DFT (PBEsol) predicts that FeTi2S2Se2 (C2/m) has a density of states within about 0.2 eV of the Fermi level of 0.557 states/eV per atom. HSEsol gives Si substituting for Sn in chalcopyrite BeSnAs2 (I-42d) (1 in 8) a calculated widest gap near the Fermi level of 1.339 eV and a calculated gap between filled and empty levels of 1.339 eV. MACE-MPA-0 (machine-learned potential) predicts that GeTe (Pnma) has a volume of 28.0 Å³ per atom. In experiments on GeTe (Fm-3m), the volume is 27.16 Å³/atom (diffraction). DFT (PBEsol) predicts that the (11-20) surface of Pb4S3Se (R-3m) (8.4 Å film) has an electron affinity of 3.45 eV. r²SCAN+D3(BJ)-ATM gives MgSiN2 (P3m1) a calculated band gap of 2.21 eV. As measured, MgSiN2 (wurtzite-type superstructure, orthorhombic, Pna21) has a band gap of 5.6 eV (powder, X-ray absorption and emission spectroscopy). DFT (PBEsol) predicts that the (110) surface of RuCoAl2 (P4/mmm) (6.2 Å film) has a density of states within about 0.2 eV of the Fermi level of 1.088 states/eV per atom. DFT (PBE) gives a neutral palladium-site vacancy in PdTeSe (P3m1) (simulation box of 27 atoms) a mean outward shift of the defect site's first shell of neighbours of 0.299 Å and a largest shift of a host atom of 0.411 Å. r²SCAN+D3(BJ) predicts that a (10-10)-oriented surface of ordered Sn0.5Ge0.5 (P-3m1) (11.1 Å thick hydrogen-passivated film) (remark: doubtful) has a density of states within about 0.2 eV of the Fermi level of 0.051 states/eV per atom. RPBE gives a (111)-oriented surface of Ag (Fm-3m) (slab thickness = 12.0 Å) a surface energy of 0.55 J/m². As measured, Ag (Fm-3m) has a mean surface energy of 1.14 J/m² (crystal-vapour). DFT (PBE) predicts that a (11-20)-oriented surface of ordered Ga0.5Al0.5N (P3m1) (slab thickness = 7.9 Å) has an electron affinity of 3.50 eV. revPBE predicts that a (100)-oriented surface of orthorhombic NiSi (Pnma) (slab thickness = 10.4 Å) (remark: doubtful: it includes the strain energy of another functional's geometry) has a surface energy of 2.05 J/m². r²SCAN+rVV10 predicts that a tellurium-for-selenium substitution (next to 3 Zr) in ZrMoSe4 (P-6m2) (1 in every 16 substituted) has a lattice constant a of 3.509 Å, a lattice constant c of 13.15 Å, a mean distance from the doped site to its 3 nearest neighbours of 2.872 Å and a change in volume per atom of 1.675 %.